First-principles data

| Formula | Symmetry | System | Functional | Theoretical smallest direct gap [eV] | measured |
|---|---|---|---|---|---|
| LiS3Sb | R3c | - | DFT (PBEsol) | 0.569 | - |
| NbO5Ta | Pmn21 | -3% biaxial strain in the (001) plane | DFT (PBE) | 2.610 | - |
| SbScSe2Te | R3m | +2.25% uniaxial strain along [1-100], other dimensions held | HSEsol | 0.792 | - |
| LuO4Ta | P-4m2 | - | DFT-LDA | 2.606 | - |
| MoO12W3 | I4mm | at 3 GPa | RPBE | 0.282 | - |
| Ga2In2SeTe3 | Fmm2 | +3% biaxial strain in the (100) plane | WC | 0.569 | - |
| alpha-AlLiO2 | R-3m | +1.5% biaxial strain in the (0001) plane, other dimensions held | HSE06@PBE | 7.998 | - |
| Te2W | - | 2D sheet | PBE0@PBE | 2.446 | - |
| K2Pb2Si2O7 | P-3 | - | HSE06@PBE | 4.422 | - |
| Al4As3Sb | Pmm2 | - | HSE06 hybrid DFT | 1.584 | - |
| alpha-N4Si3 | - | - | HSE06@PBE | 6.168 | optical gap = 5.6 eV (powder, diffuse reflectance edge) |
| MgScAlO4 | R3m | +1% biaxial strain in the (0001) plane | LDA (VWN) | 4.084 | - |
| MgO | Fm-3m | +3% uniaxial strain along [111], other dimensions held | HSE06@PBE | 6.119 | unstrained MgO (Fm-3m): band gap = 7.8 eV |
| MnO3Ti-I | - | -4.5% biaxial strain in the (0001) plane | DFT-LDA | 0.844 | - |
| BaSrMg4Bi4 | P-3m1 | - | HSE06@PBE | 1.002 | - |
| SrHfO3 | Cmcm | +1% uniaxial strain along [100], other dimensions held | HSE06@PBE | 5.739 | SrHfO3 (Pnma): band gap = 6.1 eV (film, spectroscopic ellipsometry) |